Computed values

Task: estimate the revPBE result for Pb₂TiSnO₆ (lead titanium tin oxide) (space group I4mm, no. 107) (remark: doubtful: it includes the strain energy of another functional's geometry).
Answer: E_f -1.64 eV/atom

In the lab, BaTiSi3O9 (P-6c2) shows a volume of 13.31 Å³/atom (diffraction).
Task: estimate the MACE-MPA-0 (machine-learned potential) result for BaTiSi3O9 (space group P-6c2).
Answer: V/N 13.9 Å³/atom

Q: What does optB88-vdW give for Pd₃AlPb₂I₂ (palladium aluminum lead iodide) (space group Imm2, no. 44)?
A: The V/N is 28.3 Å³/atom.

Q: What does GGA-PBEsol give for In₂AlSb₃ (indium aluminum antimonide) (space group P3̄m1, no. 164)?
A: The density of states within about 0.2 eV of the Fermi energy is 0.577 states/eV per atom.